Computed values

Compound	Space group	System	experiment	Theory	Remark	Result
NaCdI3	R-3	+2% biaxial strain in the (0001) plane	-	PET-OMat-S (machine-learned potential)	-	mean atomic volume 39.0 Å3/atom
La3 Lu1 Mg2 O8	Amm2	-	-	PBEsol	-	theoretical lowest direct bandgap 2.712 eV
Mg2 Pd3 Pt9 Sc2	Cm	ordered Cm structure with 33% unlike-atom pairs	-	PET-OMAD-S (machine-learned potential)	-	E − E(I4/mmm ordering) 7.027 meV atom⁻¹
Pt2CoNiGe2	P-4m2	-	-	PBEsol	-	N(E) within ~0.2 eV of EF 0.449 states/eV per atom
Au2 Lu1	P6/mmm	+3.6% [0001] uniaxial strain, lateral dimensions fixed	-	HSE06	-	softest optical mode frequency at q = 0 (negative if unstable) 43.05 cm^-1
ordered Sn0.5Si6.5C	P-42m	-	-	r2SCAN	-	formation energy per atom 0.24 eV atom⁻¹
Hf3TiS8	-	sheet, +1.5% biaxial strain in its plane	-	r2SCAN	-	total energy per atom referenced to zero strain 5.259 meV atom⁻¹; average in-plane stress (tensile positive) 1.458 N/m
La3NbO7	Pnma	+2.4% biaxial strain in the (100) plane	-	evGW0@r²SCAN	-	theoretical lowest direct bandgap 5.098 eV
Fe1 Sn4	P4/mcc	-	-	WC	doubtful	N(E) within ~0.2 eV of EF 0.439 states/eV per atom
LaIrCoO6	P312	-	-	GAM	-	mean atomic volume 13.2 Å3/atom
Hf1 Ir6 Sn1	P4/mmm	-	-	PET-OMat-S (machine-learned potential)	-	mean atomic volume 15.7 Å3/atom
Cu1 Ga1 O2	R-3m	cell parameters taken from AuCuO2	-	r2SCAN	-	mean NN distance 1.920 Å; mean Ga-site bond distance (CN = 6) 2.191 Å
C10H8P3O6V	C2	-	-	rVV10	doubtful	harmonic mean of the directional hole effective masses 5.775 m_0
VNi7	Fm-3m	+2% biaxial strain in the (001) plane	-	LDA	-	magnetization M 0.11 μB per atom
Ge3 S8 Sr2	C2/m	-	-	LDA	-	harmonic mean of the directional hole effective masses 0.965 m_0
H2 I1 Na1	P2_1/m	-	-	DSH	-	theoretical band gap 7.22 eV
O2 P1 Ti3	P-3m1	-	-	HSE06	-	N(E) within ~0.2 eV of EF 0.574 states/eV per atom
rhenium(VI) fluoride	R-3	at 4 GPa	-	rVV10	-	magnetization M 0.14 μB per atom
CGa4Cl6O	R3m	-	-	MS1	-	electron band mass 1.23 m_0
B3N2P	Fmm2	-	-	LDA	-	theoretical band gap 0.00 eV
Al1 O4 W1	Cmmm	-0.75% axial strain in the [010] direction	-	r²SCAN-L	-	N(E) within ~0.2 eV of EF 0.171 states/eV per atom
2H-tungsten(IV) selenide	-	+1.12% [1-100]/[11-20] shear strain	WSe2 (1H monolayer, P63/mmc): hole mass = 0.4 m_e (monolayer, doped, scanning SET compressibility)	r²SCAN+rVV10	-	harmonic mean of the directional hole effective masses 0.828 m_0; median photon energy of the optical transitions 4.358 eV; total energy per atom referenced to zero strain 0.644 meV atom⁻¹; shear stress 0.890 GPa
Mn1 N1 Pb2 Sb1	P4/mmm	-	-	PBEsol+SOC	not the ground state	magnetization M 0.79 μB per atom
Ti2Ir3Ru3	P-3m1	-	-	HSE06	-	theoretical band gap 0.00 eV
Cd1 Pb4 Se5	I4/mmm	+2% (110) biaxial strain, out-of-plane dimension fixed	-	r2SCAN	-	harmonic mean of the directional hole effective masses 0.237 m_0; total energy per atom referenced to zero strain 7.922 meV atom⁻¹; average in-plane stress (tensile positive) 2.016 GPa
Au1 Cu2 Ga1 Se4	I-42m	(100) biaxial strain, ε = +2%	-	PBEsol	doubtful: the average over energy may be far from the value at the Fermi level itself, and can even change the other way	N(E) within ~0.2 eV of EF 0.582 states/eV per atom
Ge2 La1 Mn1 Pt1	I-4m2	-	-	r²SCAN+SOC	-	magnetization M 0.00 μB per atom
Cd1 Hg3 Se8 Zn4	P3m1	-	-	r²SCAN+rVV10	-	mean atomic volume 25.5 Å3/atom
Cr7 Ga3	C2/m	-	-	PBEsol	doubtful	mean atomic volume 12.5 Å3/atom
N1 O1 Ta1	C2/m	(100) biaxial strain, ε = +0.8%	unstrained N1 O1 Ta1 (C2/m): optical gap = 2.15 eV (roughly, at an unstated temperature)	HSE06	-	theoretical band gap 3.28 eV
C2 Ta1 V2	Cmc2_1	-	-	MS-B86bl	doubtful: it includes the strain energy of another functional's geometry	formation energy per atom -0.50 eV atom⁻¹
Cu2 Fe1 Ga1	P4/mmm	cell parameters taken from FeNi2Ga	-	r2SCAN	-	magnetization M 0.59 μB per atom